Computed values

[DFT-PBEsol] ordered AlSe0.5S0.5, ultrathin sheet, using the Ga2SeS cell parameters: calculated Eg^dir = 2.599 eV
[DFT-HSE06] orthorhombic lanthanum scandium oxide [Imma, orthorhombic], using the LaYO3 cell parameters: calculated Eg^dir = 5.179 eV; vs observed: unstrained LaScO3 (Pnma): band gap 6.0 eV (onset of optical conductivity)
[evGW0@r2SCAN] Rb2TeBr2Cl2I2 [C2/m], -1.5% uniaxial strain along [010]: calculated Eg^dir = 3.904 eV
[GLLB-SC] monoclinic C10H6Tl2F4N4 [C2/m, monoclinic], at a pressure of 4 GPa: calculated Eg^dir = 2.623 eV
[rVV10] triclinic C12H10Cl2HgN2O4 [P-1, triclinic], at a pressure of 2 GPa: calculated Eg^dir = 1.794 eV
[rev-vdW-DF2] orthorhombic LuTeF [Cmcm, orthorhombic]: calculated Eg^dir = 1.935 eV
[HSE06+D3] beta-krypton(II) fluoride: calculated Eg^dir = 5.498 eV, hole effective mass (harmonic mean over directions) = 2.308 mₑ
[DFT-HSE06] trigonal Sn2As2Te5 [P-3m1, trigonal], ε_biax = -1.5% in the (0001) plane (remark: doubtful): calculated Eg^dir = 0.346 eV
[rVV10] triclinic C14H12N2O4 [P-1, triclinic], at a pressure of 6 GPa: calculated Eg^dir = 1.910 eV
[DFT-HSE06] Ca3SiN3 [R-3]: calculated Eg^dir = 1.396 eV
[M06-HF] orthorhombic BaCu2Se2 [Pnma, orthorhombic], ε_biax = +1.2% in the (001) plane: calculated Eg^dir = 6.918 eV; vs observed: unstrained BaCu2Se2 (Pnma): band gap 1.63 eV (diffuse reflectance)
[WC] trigonal ordered In0.5Al0.5P [P3m1, trigonal]: calculated Eg^dir = 1.329 eV; vs observed: In0.5Al0.5P (zincblende random alloy, F-43m): smallest direct gap 2.6 eV (film, low-temperature optical absorption)
[HSE06+D3] monoclinic C4H8N2O3 [P2_1, monoclinic]: calculated Eg^dir = 6.178 eV, hole effective mass (harmonic mean over directions) = 2.075 mₑ
[DFT-PBEsol] anti-CdCl2-type dicesium oxide: calculated Eg^dir = 1.503 eV; vs observed: smallest direct gap 2.2 eV (powder, 4.2 K, optical absorption)
[r2SCANh] trigonal Hg4Zn2S3Te3 [P3m1, trigonal], at a pressure of 3 GPa (remark: doubtful: the run may have ended in a false, metastable or unconverged electronic or spin state): calculated Eg^dir = 0.279 eV
[DFT-HSE06] CdCl3 [C2]: calculated Eg^dir = 4.212 eV
[evGW0@r2SCAN] tetragonal CaBi2S4 [I422, tetragonal]: calculated Eg^dir = 1.551 eV
[DFT-r2SCAN] rhombohedral Cd6HgS3Te4 [R3m, rhombohedral] (remark: doubtful: the gap is so narrow that the bands may be crossed or inverted): calculated Eg^dir = 0.071 eV
[PBE0] CdI2-type nickel(IV) oxide, input structure in space group P-3m1: calculated Eg^dir = 3.274 eV
[DFT-r2SCAN] orthorhombic ordered Cs0.75Na0.25Te [Immm, orthorhombic]: calculated Eg^dir = 0.967 eV
[DFT-HSE06] tetragonal ordered Pb3CdTe0.5S0.5Se3 [I4mm, tetragonal]: calculated Eg^dir = 0.602 eV
[GW (G0W0@r2SCAN)] tetragonal K2TaSBr5 [I4mm, tetragonal]: calculated Eg^dir = 3.812 eV
[DFT (LDA)] C24H16 [P21]: calculated Eg^dir = 1.028 eV; vs observed: C24H16 (P21): optical gap 2.21 eV (film, UV-vis absorption onset)
[r2SCAN+D3(BJ)] rhombohedral CBrN [R3m, rhombohedral]: calculated Eg^dir = 5.709 eV
[GW (G0W0@HSE06)] rhombohedral ordered Sc0.4Al0.4Ga0.2N [R-3m, rhombohedral]: calculated Eg^dir = 3.783 eV
[HSE06+D3(BJ)] triclinic C14H12N2S4 [P-1, triclinic]: calculated Eg^dir = 1.631 eV
[vdW-DF] Sn3SiO8 [I-42m]: calculated Eg^dir = 0.333 eV
[N12] coesite (SiO2) [C2/c]: calculated Eg^dir = 6.239 eV; vs observed: SiO2 (P42/mnm): optical gap 8.75 eV (single crystal, 290 K, optical absorption threshold)
[vdW-DF3-opt2] triclinic C6H14N4O4S2 [P-1, triclinic]: calculated Eg^dir = 2.327 eV
[PBE0] monoclinic Sc4N2Se3 [C2/m, monoclinic]: calculated Eg^dir = 3.038 eV
[HSEsol] C7H9NO2Se [P1]: calculated Eg^dir = 5.160 eV
[DFT-r2SCAN] Cs2KHS2O8 [C2/m]: calculated Eg^dir = 6.287 eV